DFT results

At the r2SCAN's bands fitted to HSE06's (with spin-orbit coupling) level, arsenopyrite-type RuSbTe shows an energy gap Eg of the band structure used, at the HSE06+SOC level of 1.07 eV. According to LDA, platinum digermanide (PtGe2) (space group Pnnm) has a net spin moment of 0.0 μB/atom. According to r2SCAN, InPtHo (space group P-62m) has a ħω_p (r²SCAN) of 4.00 eV, an electrical resistivity of a square nanowire 8 nm wide at 300 K (r2SCAN) of 30.0 μΩ-cm, a ρph(77 K) from Ziman's formula with r2SCAN of 8.94 μΩ-cm, a Drude momentum relaxation time at T = 300 K calculated with r²SCAN of 7.0 fs, a temperature coefficient of the phonon-limited resistivity at 300 K of 0.345 % per K and a ρ_max/ρ_min over crystal directions in r2SCAN of 2.82. According to r2SCAN, ZrHfCN (space group R3m) has a mean atomic volume of 12 A^3/atom. In experiments on Bi12SiO20 (I23), the highest zone-centre phonon is 827 cm⁻¹ (single crystal, low-temperature Raman scattering). According to HSE06, bismuth silicon oxide (Bi12SiO20) (space group I23) (remark: without LO-TO splitting) has a highest phonon wavenumber at q = 0 (without LO–TO splitting) of 838 cm-1. According to r2SCAN, Ni7PtSi8 (space group P-1) has a mean atomic volume of 12 A^3/atom. According to r2SCAN, BeMo2 (space group I4/mcm) has a ΔEf of -0.1 eV atom⁻¹. At the r2SCAN+rVV10 level, Nd3NaTe4 (space group P63/mmc) shows a mean atomic volume of 33 A^3/atom. At the HSE06 level, Pt2MnSe6 (space group P-31m) shows a calculated smallest valence-to-conduction band separation at the same k-point of 0.45 eV. According to r2SCAN+rVV10, the (100) Ag2SiS3 surface (space group P21/c) has an E_surf of 0.5 J/m^2. According to r2SCAN+U, InMoO4 (space group Cmmm) has a thermal-conductivity-weighted median phonon mean free path Λ50 at 300 K (Boltzmann transport, r2SCAN with Hubbard U) of 20.4 nm, a r2SCAN+U BTE 4ph share of heat-carrying phonon scattering at T = 300 K of 9.1 % and an enhancement of lattice thermal conductivity by isotopic purification at 300 K (r2SCAN+U) of 1.01 %. At the r2SCAN level, GaCsS2-mC16 shows an electronic contribution to the dielectric constant of 3.53, a lowest optical phonon frequency at Γ of 34 cm-1, a highest Γ-point phonon frequency including LO–TO splitting of 390 cm-1 and a mean polar phonon frequency of 68 cm-1.